First-principles data

MS1 run on Cd2PbS2Se [Cm, monoclinic] finished: volume = 29.9 A^3/atom
PET-OMat-S (machine-learned potential) run on Ca2Zn3CdSe2Te4 [C2] finished: volume = 32.8 A^3/atom
GGA-PBEsol run on AuGaSe2 [P42/m] finished: volume = 29.2 A^3/atom
r²SCAN run on Cl6K2Ti [P-3m1, trigonal] finished: volume = 26.2 A^3/atom; vs measured: Cl6K2Ti (Fm-3m): volume = 26.08 Å³/atom (diffraction)
r²SCAN run on C4Cd3Mg5 [P-43m, cubic] finished: volume = 14.3 A^3/atom
SOGGA11 run on VMo7 [P4/mmm] finished: volume = 15.3 A^3/atom
mBEEF run on Hf2Sb3Sn [P-4m2, tetragonal] finished: volume = 22.9 A^3/atom
GFN1-xTB (tight binding) run on AlIn4N5 [Imm2, orthorhombic] finished: volume = 16.2 A^3/atom
BEEF-vdW run on Ir5Ni [P4/mmm, tetragonal] finished: volume = 14.1 A^3/atom
PET-OMat-S (machine-learned potential) run on Al3P2Sb [I-4m2, tetragonal], biaxially strained by +2% in the (001) plane finished: volume = 24.1 A^3/atom
PET-OMat-S (machine-learned potential) run on Br6CaIn2Pb [R3, rhombohedral] finished: volume = 38.1 A^3/atom
HSE run on MoPt2W [Pmmm, orthorhombic] finished: volume = 15.0 A^3/atom
HSE run on NiCu2Ag2 [Cm] finished: volume = 13.9 A^3/atom
SevenNet-0 (machine-learned potential) run on InO4W [P2_1/c, monoclinic], uniaxial [100] strain of -2.4% finished: volume = 12.7 A^3/atom
SOGGA run on Mg2Pb2SnS5 [R3m] finished: volume = 21.8 A^3/atom
LAK run on MgTa2Zr [P4mm, tetragonal] finished: volume = 20.8 A^3/atom
GGA-PBEsol run on AlOZr6 [R-3, rhombohedral] finished: volume = 19.2 A^3/atom
r²SCAN run on CGe2Sn [R3m, rhombohedral] finished: volume = 19.4 A^3/atom
LDA run on Ag2Au2SeTe [Cmm2, orthorhombic] finished: volume = 23.3 A^3/atom
GGA-PBEsol run on AlIrPtTa [R3m, rhombohedral] finished: volume = 15.4 A^3/atom
GGA-PBEsol run on beta-Bi2O11Ti4, uniaxial [010] strain of +1% finished: volume = 12.1 A^3/atom; vs measured: unstrained Bi2O11Ti4 (C2/m): volume = 12.24 Å³/atom (diffraction)
MACE-MPA-0 (machine-learned potential) run on V3Ag [Pm-3n] finished: volume = 14.6 A^3/atom
r2SCAN+D3(BJ) run on HfPt3S8 [P-3m1, trigonal] finished: volume = 19.5 A^3/atom
r²SCAN run on GaLiSTe [Cc, monoclinic] finished: volume = 24.7 A^3/atom
r²SCAN run on Li2AgBiF6 [R3] finished: volume = 11.8 A^3/atom
MACE-MPA-0 (machine-learned potential) run on As2EuIO4 [P4/mmm, tetragonal] finished: volume = 15.7 A^3/atom
PET-MAD-S 1.6 (machine-learned potential) run on GaPtRhZn [Pmmm, orthorhombic] finished: volume = 13.9 A^3/atom
GGA-PBEsol run on AlGaN2 [P4/nmm, tetragonal] finished: volume = 8.9 A^3/atom
r²SCAN run on hexagonal Li3P [P63/mmc], at 6 GPa (remark: doubtful) finished: volume = 12.9 A^3/atom; vs measured: Li3P (P63/mmc) at ambient pressure: volume = 14.63 Å³/atom (167 K, diffraction)
SOGGA run on AuInTe2 [I-42d] finished: volume = 32.2 A^3/atom
SG4 run on MoNb4V [P-3m1, trigonal] finished: volume = 16.4 A^3/atom
N12 run on CuZn5 [R32, rhombohedral] finished: volume = 13.6 A^3/atom